First-principles data

SeTe [No. 5] | GGA-PBE | mean atomic volume: 31.6 A^3/atom
AlGa2Se5TeTl3 [No. 8] | PBE+D3(BJ) | mean atomic volume: 28.4 A^3/atom
In3GaPSb2As [Pmm2] | r²SCAN | mean atomic volume: 29.5 A^3/atom
PtCu4 [Immm] | GGA-PBEsol | mean atomic volume: 12.2 A^3/atom
ordered Al0.5In0.5N [No. 115] | r²SCAN | mean atomic volume: 12.8 A^3/atom
Si4W3Zr2 [No. 12] | GGA-PBEsol | mean atomic volume: 15.6 A^3/atom
cadmium hafnate [No. 161] | LDA | mean atomic volume: 12.3 A^3/atom
ordered Rb0.5Na0.5O3 [No. 23] | GGA-PBE | mean atomic volume: 16.7 A^3/atom
BiSbSnTe4 [No. 160] | LDA | mean atomic volume: 31.9 A^3/atom
CIn2Te [No. 160] | GGA-PBEsol | mean atomic volume: 24.4 A^3/atom
TiSiN2O [Cm] | GGA-PBEsol | mean atomic volume: 13.0 A^3/atom
CInMn3 [No. 221] | GGA-PBEsol | mean atomic volume: 11.5 A^3/atom
I2MgO6 [No. 143] | PBE+D3(BJ) | mean atomic volume: 14.1 A^3/atom
Br2NbP2Sc [No. 6] | PBE+D3(BJ) | mean atomic volume: 22.7 A^3/atom
Al4As3F3 [No. 8] | PET-MAD-S 1.6 (machine-learned potential) | mean atomic volume: 18.0 A^3/atom
O8TaTi2V [No. 71] | BLYP | mean atomic volume: 11.2 A^3/atom
ordered CdSe0.2Te0.8 [No. 160] | GGA-PBE | mean atomic volume: 34.9 A^3/atom
ordered K0.5Li0.5 [No. 221] | PET-MAD-S 1.6 (machine-learned potential) | mean atomic volume: 45.9 A^3/atom
pyrite-type zinc diselenide [No. 205] | PET-OMat-S (machine-learned potential) | mean atomic volume: 21.6 A^3/atom
Al2AsP [P-4m2] | r²SCAN | mean atomic volume: 21.7 A^3/atom
C5Ta4W [No. 87] | GGA-PBE | mean atomic volume: 11.1 A^3/atom
palmierite-type Ba3Nb2O8 | SevenNet-l3i5+D3(BJ) (machine-learned potential) | mean atomic volume: 17.7 A^3/atom; vs expt.: volume 17.29 Å³/atom (diffraction)
BiLi4Nb2O12Ta [No. 146] | revPBE | mean atomic volume: 11.5 A^3/atom
ordered TiGe0.5Si1.5 [No. 5] | GGA-PBEsol | mean atomic volume: 14.3 A^3/atom